Simulation summary

ordered Sr₀.₅Ca₀.₅F₂ in P4/mmm by PBE → elastic constant C44 25.60 GPa
LiNbO3-type MnO₃Sn by PET-OMat-S (machine-learned potential) (remark: not the ground state) → elastic constant C44 72.02 GPa, Poisson's ratio (Hill average) 0.300, longitudinal speed of sound in a polycrystal 6.399 km/s, transverse speed of sound in a polycrystal 3.422 km/s, elastic Debye temperature 492.8 K
CoCu₂Ni₂ in I4/mmm by PET-OMat-S (machine-learned potential) → elastic constant C44 106.1 GPa, Poisson's ratio (Hill average) 0.326, longitudinal speed of sound in a polycrystal 5.474 km/s, transverse speed of sound in a polycrystal 2.782 km/s, elastic Debye temperature 415.0 K
Al₆As₈BGa in P3m1 by MACE-MPA-0 (machine-learned potential) → elastic constant C44 26.50 GPa, highest zone-centre vibration of the computed cell 408.7 cm⁻¹
AlGaNP in P3m1 by PET-OMAD-S+D3(BJ) (machine-learned potential) → elastic constant C44 44.34 GPa, Poisson's ratio (Hill average) 0.311, Vickers hardness (empirical estimate) 7.856 GPa, longitudinal speed of sound in a polycrystal 6.872 km/s, transverse speed of sound in a polycrystal 3.599 km/s, elastic Debye temperature 489.9 K
Al₈InPb₃ in P3̄m1 by MACE-MPA-0 (machine-learned potential) → elastic constant C44 7.23 GPa, highest zone-centre vibration of the computed cell 239.6 cm⁻¹, Poisson's ratio (Hill average) 0.437, longitudinal speed of sound in a polycrystal 2.966 km/s, transverse speed of sound in a polycrystal 0.993 km/s, elastic Debye temperature 119.5 K
Ta2WNb3C3N3 in P31m by PET-OMat-S (machine-learned potential) → elastic constant C44 140.0 GPa, Poisson's ratio (Hill average) 0.287, longitudinal speed of sound in a polycrystal 6.750 km/s, transverse speed of sound in a polycrystal 3.689 km/s, elastic Debye temperature 552.3 K
BiSbSe₃ in R3m by SevenNet-l3i5+D3(BJ) (machine-learned potential) → elastic constant C44 23.91 GPa
ScFeCl6 in R3 by LDA → elastic constant C44 8.10 GPa, largest spin moment on one atom 3.916 μB, Poisson's ratio (Hill average) 0.264
CoFeNi in I4mm by MEAM (force field) → elastic constant C44 84.79 GPa
NaLaO2 in I41/amd by RPBE → elastic constant C44 36.82 GPa, Poisson's ratio (Hill average) 0.311, longitudinal speed of sound in a polycrystal 5.117 km/s, transverse speed of sound in a polycrystal 2.681 km/s, elastic Debye temperature 346.1 K
HfPd₆Th in P6₃/mmc by MACE-MPA-0 (machine-learned potential) → elastic constant C44 53.75 GPa, highest zone-centre vibration of the computed cell 187.7 cm⁻¹, energy of mixing from ThPd3 and HfPd3 in the P63/mmc structure 41.16 meV/atom, Poisson's ratio (Hill average) 0.333, longitudinal speed of sound in a polycrystal 4.457 km/s, transverse speed of sound in a polycrystal 2.229 km/s
CSeTa₂ in P6̄m2 by SevenNet-0 (machine-learned potential) → elastic constant C44 56.60 GPa, Poisson's ratio (Hill average) 0.357, longitudinal speed of sound in a polycrystal 5.284 km/s, transverse speed of sound in a polycrystal 2.490 km/s, elastic Debye temperature 339.2 K
InVO3 in R32 by PET-OMat-S (machine-learned potential) → elastic constant C44 58.39 GPa
ordered ZnS₀.₄Te₀.₆ in R3m by Stillinger-Weber (force field) → elastic constant C44 26.65 GPa
AgInTe₂ chalcopyrite by r2SCAN → elastic constant C44 20.20 GPa, Poisson's ratio (Hill average) 0.345, longitudinal speed of sound in a polycrystal 3.228 km/s, transverse speed of sound in a polycrystal 1.569 km/s, elastic Debye temperature 161.9 K [experiment: longitudinal speed of sound = 3.125 km/s (polycrystal, 295 K, ultrasonic pulse-echo), transverse speed of sound = 1.5 km/s (at room temperature, by ultrasonic pulse-echo, on a polycrystal), Debye temperature = 155.9 K (extrapolated to 0 K)]
ordered Sr₀.₅Ca₀.₅Mo₀.₅W₀.₅O₄ in I4̄ by SevenNet-l3i5 (machine-learned potential) → elastic constant C44 24.13 GPa, highest zone-centre vibration of the computed cell 852.5 cm⁻¹, energy of mixing from SrCaW2O8 and SrCaMo2O8 in the I-4 structure 0.005 meV/atom, Poisson's ratio (Hill average) 0.317, longitudinal speed of sound in a polycrystal 4.466 km/s, transverse speed of sound in a polycrystal 2.313 km/s
Ag₃Co₃Cu₃In₂Pd in P3m1 by MACE-MPA-0 (machine-learned potential) → elastic constant C44 21.93 GPa, highest zone-centre vibration of the computed cell 252.2 cm⁻¹, energy of mixing from CoAgCuIn and CoAgCuPd in the P3m1 structure -34.17 meV/atom, Poisson's ratio (Hill average) 0.361, longitudinal speed of sound in a polycrystal 3.898 km/s, transverse speed of sound in a polycrystal 1.818 km/s
CdNiS₂ in P3m1 by PBE → elastic constant C44 10.72 GPa, largest spin moment on one atom 0.886 μB, Poisson's ratio (Hill average) 0.377
ordered Na₀.₅Li₀.₅Ta₀.₅Nb₀.₅O₃ in R3 by MACE-MPA-0 (machine-learned potential) → elastic constant C44 47.55 GPa, highest zone-centre vibration of the computed cell 896.0 cm⁻¹, energy of mixing from NaLiNb2O6 and NaLiTa2O6 in the R3 structure -0.748 meV/atom, Poisson's ratio (Hill average) 0.259, longitudinal speed of sound in a polycrystal 5.560 km/s, transverse speed of sound in a polycrystal 3.172 km/s
AgAlMn₂ in P4/mmm by PBE (remark: not the ground state; doubtful) → elastic constant C44 70.77 GPa
Ag₄Ir₃Pt in P6̄m2 by PET-OMat-S (machine-learned potential) → elastic constant C44 31.38 GPa, highest zone-centre vibration of the computed cell 215.7 cm⁻¹, energy of mixing from IrAg and PtAg in the P-6m2 structure 16.22 meV/atom, Poisson's ratio (Hill average) 0.350, longitudinal speed of sound in a polycrystal 4.121 km/s, transverse speed of sound in a polycrystal 1.979 km/s
Si2SnGe in P31m by PBEsol → elastic constant C44 34.97 GPa, Poisson's ratio (Hill average) 0.236, Vickers hardness (empirical estimate) 6.814 GPa, longitudinal speed of sound in a polycrystal 5.514 km/s, transverse speed of sound in a polycrystal 3.239 km/s, elastic Debye temperature 371.2 K
Ca2NbTiO6 in P4/mmm by SevenNet-l3i5 (machine-learned potential) → elastic constant C44 51.96 GPa, highest zone-centre vibration of the computed cell 743.3 cm⁻¹, Poisson's ratio (Hill average) 0.316, longitudinal speed of sound in a polycrystal 8.044 km/s, transverse speed of sound in a polycrystal 4.169 km/s, elastic Debye temperature 597.7 K
La₃O₆Sc in R3 by SevenNet-l3i5+D3(BJ) (machine-learned potential) → elastic constant C44 42.78 GPa, highest zone-centre vibration of the computed cell 569.8 cm⁻¹, Poisson's ratio (Hill average) 0.325, longitudinal speed of sound in a polycrystal 5.392 km/s, transverse speed of sound in a polycrystal 2.745 km/s, elastic Debye temperature 366.5 K
O₃SiZn in R3c by rigid-ion Morse (force field) → elastic constant C44 50.44 GPa, highest zone-centre vibration of the computed cell 935.5 cm⁻¹, Poisson's ratio (Hill average) 0.326, longitudinal speed of sound in a polycrystal 7.384 km/s, transverse speed of sound in a polycrystal 3.754 km/s, elastic Debye temperature 605.5 K
NiCuSi in F-43m by PBEsol → elastic constant C44 20.14 GPa, Poisson's ratio (Hill average) 0.441, longitudinal speed of sound in a polycrystal 5.375 km/s, transverse speed of sound in a polycrystal 1.745 km/s, elastic Debye temperature 252.1 K
ordered In₀.₅Ga₀.₅Sb in P3m1 by PET-OMat-S (machine-learned potential) → elastic constant C44 17.79 GPa, Poisson's ratio (Hill average) 0.272, Vickers hardness (empirical estimate) 3.156 GPa, longitudinal speed of sound in a polycrystal 3.539 km/s, transverse speed of sound in a polycrystal 1.981 km/s, elastic Debye temperature 203.9 K
Li2Fe2PAs in P4mm by PET-OMat-S (machine-learned potential) → elastic constant C44 29.87 GPa
ordered Sn₀.₁₂₅Ge₀.₃₇₅Si₀.₅C in R3m by PET-OMat-S (machine-learned potential) → elastic constant C44 127.1 GPa, highest zone-centre vibration of the computed cell 805.6 cm⁻¹, energy of mixing from SnSiC2 and GeSiC2 in the R3m structure 17.91 meV/atom
Al₂CuNi in P4/mmm by PET-OMat-S (machine-learned potential) → elastic constant C44 100.3 GPa
As₂BaCoNi in I4̄m2 by PET-OMat-S (machine-learned potential) → elastic constant C44 35.19 GPa